{"compound": "Al7P4As3", "space_group": "R3m", "system": "R3m order with 14% unlike pairs", "method": "DFT-PBE", "volume [Å3/atom]": 22.0}
{"compound": "KCo2Zn6In3", "space_group": "P6/mmm", "method": "DFT-PBE", "volume [Å3/atom]": 21.5}
{"compound": "β-magnesium arsenide", "method": "DFT-PBE", "volume [Å3/atom]": 21.6, "expt.": "Mg3As2 (Pn-3m): volume 22.70 Å³/atom (diffraction)"}
{"compound": "GeBi3SbTe7", "space_group": "#156", "method": "rev-vdW-DF2", "volume [Å3/atom]": 32.8}
{"compound": "CdHg2S3", "space_group": "#156", "method": "DFT-PBEsol", "volume [Å3/atom]": 25.3}
{"compound": "B1 indium(III) nitride", "method": "DFT-PBE", "volume [Å3/atom]": 13.0, "expt.": "InN (P63mc): volume 15.39 Å³/atom (diffraction)"}
{"compound": "Pb2HfSnO6", "space_group": "#99", "system": "(001) biaxial strain, ε = +0.5%", "method": "DFT-PBEsol", "volume [Å3/atom]": 14.0}
{"compound": "tantalum monocarbide", "space_group": "#166", "method": "DFT (LDA)", "volume [Å3/atom]": 13.1, "expt.": "TaC (Fm-3m): volume 11.04 Å³/atom (diffraction)"}
{"compound": "TaMoC2", "space_group": "#166", "system": "under an applied pressure of 3 GPa", "method": "PET-MAD-S 1.6 (machine-learned potential)", "volume [Å3/atom]": 10.6}
{"compound": "Ta2W2CN3", "space_group": "Imm2", "method": "DFT-r2SCAN", "volume [Å3/atom]": 10.6}
{"compound": "ScB2N3", "space_group": "#167", "method": "rev-vdW-DF2", "volume [Å3/atom]": 10.0}
{"compound": "Y3AlN4", "space_group": "Cmmm", "method": "CHGNet 0.3.0 (machine-learned potential)", "volume [Å3/atom]": 13.5}
{"compound": "Co2AgCu", "space_group": "P2/m", "system": "+2.25% biaxial strain in the (001) plane", "method": "PET-OMat-S (machine-learned potential)", "volume [Å3/atom]": 13.3}
{"compound": "MgPb2S2Se", "space_group": "#44", "system": "(100) biaxial strain, ε = +1%", "method": "DFT-PBE", "volume [Å3/atom]": 25.5}
{"compound": "LiLaHfTiO6", "space_group": "#216", "method": "DFT-PBE", "volume [Å3/atom]": 12.7}
{"compound": "ordered Ta0.2Nb0.8N", "space_group": "#8", "method": "DFT-r2SCAN", "volume [Å3/atom]": 10.9}
{"compound": "ordered Zr0.25Ti0.75O2", "space_group": "#115", "system": "under an applied pressure of 16 GPa", "method": "GFN1-xTB (tight binding)", "volume [Å3/atom]": 9.8}
{"compound": "NbWTi2O8", "space_group": "#10", "system": "(010) biaxial strain, ε = -2%", "method": "DFT-PBE", "volume [Å3/atom]": 11.0}
{"compound": "ordered Sc0.5Ga0.5N", "space_group": "#166", "method": "WC", "volume [Å3/atom]": 10.4}
{"compound": "ordered In0.25Ga0.75As", "space_group": "#156", "method": "GFN1-xTB (tight binding)", "volume [Å3/atom]": 24.4}
{"compound": "scandium tantalate", "space_group": "#65", "method": "MACE-MPA-0 (machine-learned potential)", "volume [Å3/atom]": 12.2}
{"compound": "Nb3MoCrN5", "space_group": "#156", "system": "under an applied pressure of 9 GPa", "method": "PET-MAD-S 1.6 (machine-learned potential)", "volume [Å3/atom]": 9.9}
{"compound": "IrCo3", "space_group": "#25", "method": "BLYP", "volume [Å3/atom]": 12.5}
{"compound": "Nb3B4", "space_group": "#71", "method": "DFT-PBE", "volume [Å3/atom]": 10.5, "expt.": "volume 10.97 Å³/atom (diffraction)"}
{"compound": "ordered ZnS0.5Te0.5", "space_group": "#156", "method": "DFT-PBEsol", "volume [Å3/atom]": 23.5}
{"compound": "FeCo2PdNi4", "space_group": "P-4m2", "method": "MACE-MPA-0 (machine-learned potential)", "volume [Å3/atom]": 11.7}
{"compound": "Mn2IrCo", "space_group": "#12", "system": "under an applied pressure of 7.5 GPa", "method": "DFT (LDA)", "remark": "not the ground state", "volume [Å3/atom]": 10.8}
{"compound": "CdPbSSe", "space_group": "R3m", "system": "-2% biaxial strain in the (10-10) plane", "method": "PET-OMAD-S (machine-learned potential)", "volume [Å3/atom]": 23.4}
{"compound": "hexagonal close-packed rhodium metal", "method": "GFN1-xTB (tight binding)", "volume [Å3/atom]": 14.4, "expt.": "Rh (Fm-3m): volume 13.75 Å³/atom (diffraction)"}
{"compound": "HgMnSSe", "space_group": "#160", "method": "PET-OMat-S (machine-learned potential)", "volume [Å3/atom]": 23.8}
{"compound": "ordered Hf0.5Ti1.5N", "space_group": "#31", "system": "(001) biaxial strain, ε = -1.2%", "method": "DFT-PBEsol", "volume [Å3/atom]": 12.6}
{"compound": "ordered ZnS0.5Se0.5", "space_group": "#156", "system": "(11-20) biaxial strain, ε = +1%", "method": "PET-OMat-S (machine-learned potential)", "volume [Å3/atom]": 22.2}